cotunnite-type calcium dihydride (Pnma)
functional: B3LYP
mean atomic volume: 12.1 A^3/atom
expt.: volume 11.98 Å³/atom (diffraction)

Na2MnGe2Se6 (I4/mcm), structure from r2SCAN with the rVV10 vdW correction
functional: r²SCAN0
calculated direct gap E_g^dir: 3.30 eV

nickel tungsten oxide (NiWO4) (P2/c)
functional: r²SCANh
calculated bandgap energy: 3.57 eV
expt.: band gap 3.0 eV (monoclinic wolframite, powder, 300 K, optical absorption)

Cr3Si (Pm-3n)
functional: RPBE
elastic stiffness coefficient c33: 459 GPa
elastic stiffness coefficient c44: 138 GPa
elastic stiffness coefficient c66: 138 GPa
expt.: C44 129 GPa